Computed values

Q: What does DFT-PBEsol give for zinc-blende ZnSe (space group F-43m) ((001)-plane biaxial strain: +0.75%)?
A: The calculated minimum vertical band gap is 1.169 eV.
As measured, unstrained ZnSe (F-43m) has a band gap of 2.67 eV (300 K, direct).

Q: What does MEAM (force field) give for rock-salt titanium mononitride (-3.6% strain along [110], no Poisson relaxation) (remark: without LO-TO splitting)?
A: The highest phonon wavenumber at q = 0 (without LO–TO splitting) is 599 cm^-1.

Task: estimate the DFT-PBEsol result for NaCl-type calcium selenide (1.5 GPa).
Answer: direction-averaged hole mass mh (harmonic mean) 0.371 m_0, G_VRH 37.16 GPa, Young's modulus E in the Hill approximation 92.01 GPa, elastic constant C11 135.1 GPa and elastic constant C12 20.27 GPa

Task: estimate the optB88-vdW result for LiMgPdSn (space group F-43m).
Answer: mean density of states in a window of roughly ±0.2 eV centred on EF 0.277 states/eV per atom and mean Fermi velocity ⟨vF⟩ 9.589 10⁵ m/s

Q: What does DFT-PBEsol give for GaAl3N4 (space group I-42m) (under biaxial strain of -4.5% in the (100) plane, other dimensions fixed)?
A: The calculated minimum vertical band gap is 3.200 eV.
As measured, Al0.75Ga0.25N (alloy, wurtzite, P63mc) has a band gap of 5.25 eV (film, 300 K, deep-UV photoluminescence).

Task: estimate the DFT-PBEsol result for LiZnN (lithium zinc nitride) (space group F-43m).
Answer: polycrystalline Poisson's ratio ν (Hill average) 0.204, isotropic aggregate VP 7.079 km s⁻¹, vt (polycrystal) 4.315 km s⁻¹ and Debye temperature ΘD from the average sound velocity 668.5 K

Q: What does SevenNet-0 (machine-learned potential) give for NbCo2Al (space group P4/mmm)?
A: The atomic volume is 13.1 A^3/atom.

Q: What does DFT (LDA) give for AlBNP (space group P3m1)?
A: The atomic volume is 11.3 A^3/atom.

Q: What does DFT-PBE give for cubic perovskite caesium calcium bromide?
A: The atomic volume is 38.4 A^3/atom.

Task: estimate the PET-MAD-S 1.6 (machine-learned potential) result for TiTaCu2 (space group Fm-3m).
Answer: heat of formation 0.14 eV per atom

Q: What does GW (G0W0 from PBEsol) give for LiF (lithium fluoride) (space group Fm-3m) (4.5 GPa)?
A: The calculated minimum vertical band gap is 14.04 eV.
When LiF (Fm-3m) at ambient pressure is measured, the band gap is 14.0 eV.

Task: estimate the PBEsol on HSE06 bands with spin–orbit coupling result for AlBNAs (space group R3m) (-3% uniaxial strain along [0001]) (remark: doubtful).
Answer: directionally averaged hole mobility at 300 K 264.3 cm2/V·s, hole mobility along the stress direction at 300 K 40.46 cm2/V·s and mean transverse hole mobility μh (⊥ loading axis, T = 300 K) 376.3 cm2/V·s

Task: estimate the revTPSS result for rock-salt magnesium sulphide (15 GPa).
Answer: electron effective mass m* 0.35 m_0

Q: What does PET-OMAD-S (machine-learned potential) give for anatase-type stannic oxide (space group I41/amd)?
A: The elastic constant C44 is 29.02 GPa, the polycrystalline Poisson's ratio ν (Hill average) is 0.365, the isotropic aggregate VP is 5.888 km s⁻¹, the vt (polycrystal) is 2.711 km s⁻¹ and the Debye temperature ΘD from the average sound velocity is 379.8 K.
In the lab, SnO2 (P42/mnm) shows a Debye temperature of 555 K (single crystal, from elastic constants, from ultrasonic elastic constants). In the lab, SnO2 (rutile, P42/mnm) shows a Poisson's ratio of 0.294 (298 K, Hill average from single-crystal constants, ultrasonic pulse), a longitudinal speed of sound of 7.02 km/s and a transverse speed of sound of 3.818 km/s (298 K, Hill average from single-crystal constants, ultrasonic pulse).

Task: estimate the DFT-PBEsol result for fcc metallic rhodium.
Answer: highest Γ-point phonon frequency of the simulation cell 240.1 cm^-1, polycrystalline Poisson's ratio ν (Hill average) 0.248, isotropic aggregate VP 6.514 km s⁻¹, vt (polycrystal) 3.771 km s⁻¹ and Debye temperature ΘD from the average sound velocity 523.4 K
Experimentally, Rh (Fm-3m) has a Poisson's ratio of 0.27, a longitudinal speed of sound of 6190 m/s, a transverse speed of sound of 3.64 km/s (polycrystal) and a Debye temperature of 480 K (fcc).

Q: What does DFT-PBEsol give for HfPtSi (space group F-43m) ((001)-plane biaxial strain: -1.2%)?
A: The direction-averaged hole mass mh (harmonic mean) is 0.432 m_0, the G_VRH is 71.86 GPa, the Young's modulus E in the Hill approximation is 190.6 GPa, the elastic strain energy is 3.875 meV per atom and the average of the two in-plane principal stresses (tension taken as positive) is -2.776 GPa.